Simulation summary

At the r2SCAN+rVV10 level, Ca3AsHCl2 [P4/mmm, tetragonal] shows an average volume per atom of 26 Å³/atom.
At the DFT (PBE) level, the titanium vanadium oxide TiVO3 [Pnma, orthorhombic] shows an average volume per atom of 9 Å³/atom.
At the DFT (r2SCAN) level, Chevrel phase CaMo6S8 shows an average volume per atom of 19 Å³/atom.
At the hybrid DFT (HSE06) level, the calcium manganese oxide CaMnO2 [I4_1/amd, tetragonal] shows an average volume per atom of 12 Å³/atom.
According to r2SCAN+rVV10, the sodium vanadium sulfide NaVS2 [Cm, monoclinic] has an average volume per atom of 18 Å³/atom. Measurements on NaVS2 (R3m) find a volume of 16.98 Å³/atom (diffraction).
At the r2SCAN+rVV10 level, Li2Mn2OS2 [I4/mmm, tetragonal] shows an average volume per atom of 15 Å³/atom.
At the DFT (r2SCAN) level, the cobalt beryllium silicide Co2Be9Si [P-4m2, tetragonal] shows an average volume per atom of 8 Å³/atom.
According to r2SCAN+U, TlFe2F7 [P21] has an average volume per atom of 16 Å³/atom.
According to DFT (r2SCAN), the manganese tantalum vanadium oxide Mn2TaVO6 [Pc, monoclinic] has an average volume per atom of 11 Å³/atom.
According to r2SCAN+U, the vanadium rhenium oxide VReO4 [I4_1md, tetragonal] has an average volume per atom of 11 Å³/atom.
According to r2SCAN+rVV10, the platinum tantalum telluride PtTaTe5 [Cmcm, orthorhombic] has an average volume per atom of 28 Å³/atom.
According to r2SCAN+rVV10, Zr2BCl2 [P-3m1, trigonal] has an average volume per atom of 19 Å³/atom.
At the DFT (PBE) level, KTaO3 (potassium tantalate) [Fd-3m, cubic] shows an average volume per atom of 15 Å³/atom. Measurements on KTaO3 (Pm-3m) find a volume of 12.69 Å³/atom (298 K, diffraction).
According to DFT (r2SCAN), Li4(N3)Cl3 [C2/m, monoclinic] has an average volume per atom of 15 Å³/atom.
At the r2SCAN+D4 level, P4S13 [P1, triclinic] shows an average volume per atom of 30 Å³/atom.
According to r2SCAN+rVV10, the rubidium calcium antimonide RbCaSb [P6_3/mmc, hexagonal] has an average volume per atom of 33 Å³/atom.